First-principles data

Sr(NO3)2 (Pa-3) by HSE06 hybrid DFT → computed Eg^dir 5.88 eV, computed band gap including spin-orbit coupling 5.88 eV
Rb2LiCuMg2Te4 (C222) by HSE06 hybrid DFT → computed Eg^dir 3.05 eV, computed band gap including spin-orbit coupling 2.80 eV
OsSi2P4 (P1) by r2SCAN meta-GGA → computed Eg^dir 1.89 eV
KNaLiBiO4 (P2/c) by HSE06 hybrid DFT → computed Eg^dir 2.96 eV, computed band gap including spin-orbit coupling 2.89 eV
LiMgAlTeO6 (R3) by r2SCAN meta-GGA → computed Eg^dir 3.86 eV
Mg3Te2I2 (P-3m1) by HSE06 hybrid DFT → computed Eg^dir 3.23 eV
KBiNiO3 (P21/m) by HSE06 hybrid DFT → computed Eg^dir 3.30 eV, computed band gap including spin-orbit coupling 2.68 eV
La(SeO3)F (P21/c) by HSE06 hybrid DFT → computed Eg^dir 5.46 eV, computed band gap including spin-orbit coupling 5.39 eV
K4Ge2Te (Fd-3m) by HSE06 hybrid DFT → computed Eg^dir 2.04 eV, computed band gap including spin-orbit coupling 1.96 eV
Cs2BaTa2O7 (I4/mmm) by r²SCAN+rVV10 → computed Eg^dir 2.99 eV
RHO-type zeolite SiO2 (Im-3m) by HSE06 hybrid DFT → computed Eg^dir 7.58 eV; vs lab value: SiO2 (P42/mnm): optical gap = 8.75 eV (single crystal, 290 K, optical absorption threshold)
Mg2Ge3As2Te (P-4m2) by HSE06 hybrid DFT → computed Eg^dir 0.28 eV
post-perovskite CaPtO3 by HSE06 hybrid DFT → computed Eg^dir 3.24 eV, computed band gap including spin-orbit coupling 3.16 eV
Sr3Cd2As2Se2 (R-3m) by HSE06 hybrid DFT → computed Eg^dir 1.61 eV, computed band gap including spin-orbit coupling 1.47 eV
Sc(O2)(OH)·3H2O (Cm) by HSE06 hybrid DFT → computed Eg^dir 5.38 eV
ordered Rb0.25Na0.25Li1.5Si2O5 (P1) by HSE06 hybrid DFT → computed Eg^dir 5.87 eV
In2SeS2 (Cc) by HSE06 hybrid DFT → computed Eg^dir 2.42 eV
Na3SbO (C2/m) by HSE06 hybrid DFT → computed Eg^dir 1.59 eV, computed band gap including spin-orbit coupling 1.36 eV
Nb4O7 (P-1) by HSE06 hybrid DFT → computed Eg^dir 0.28 eV
Be3SeS2 (Pmn21) by HSE06 hybrid DFT → computed Eg^dir 3.03 eV, computed band gap including spin-orbit coupling 2.98 eV, density 3.10 g/cc, E_compound − E_competing phases 15 meV per atom
GaO(OH) (R3m) by HSE06 hybrid DFT → computed Eg^dir 5.86 eV; vs lab value: GaO(OH) (Pnma): band gap = 4.9 eV (nanostructure, UV-vis absorption)
Cs2RbLuH6 (I4/m) by HSE06 hybrid DFT → computed Eg^dir 4.02 eV, computed band gap including spin-orbit coupling 3.89 eV
K3NbTeS3 (Pnma) by HSE06 hybrid DFT → computed Eg^dir 2.90 eV
TlCu9MgMnSb4S13 (C2) by HSE06 hybrid DFT → computed Eg^dir 1.83 eV, density 4.80 g/cc, E_compound − E_competing phases 22 meV per atom
SmBN2 (R-3c) by HSE06 hybrid DFT (remark: 4f levels left out) → computed Eg^dir 3.35 eV, computed band gap including spin-orbit coupling 3.29 eV
TlAuS2 (Pnnm) by HSE06 hybrid DFT → computed Eg^dir 1.10 eV, computed band gap including spin-orbit coupling 0.75 eV, density 7.10 g/cc, E_compound − E_competing phases 48 meV per atom
SrCa2Al6C6 (P-3m1) by HSE06 hybrid DFT → computed Eg^dir 1.97 eV
SrCa2Sn3Te6 (P-3m1) by HSE06+D3 → computed Eg^dir 1.47 eV, computed band gap including spin-orbit coupling 1.28 eV, density 5.64 g/cc, E_compound − E_competing phases 60 meV per atom
AlSbO4 (I41md) by HSE06 hybrid DFT → computed Eg^dir 3.57 eV, density 5.79 g/cc, E_compound − E_competing phases -109 meV per atom
AgMgBeAlTe4 (P3m1) by HSE06 hybrid DFT → computed Eg^dir 0.73 eV
SrCu2ThS4 (C2/m) by r2SCAN meta-GGA → computed Eg^dir 2.38 eV
ThAl4C4 (I4/m) by r²SCANh → computed Eg^dir 1.02 eV, computed band gap including spin-orbit coupling 0.56 eV, density 5.75 g/cc, E_compound − E_competing phases -28 meV per atom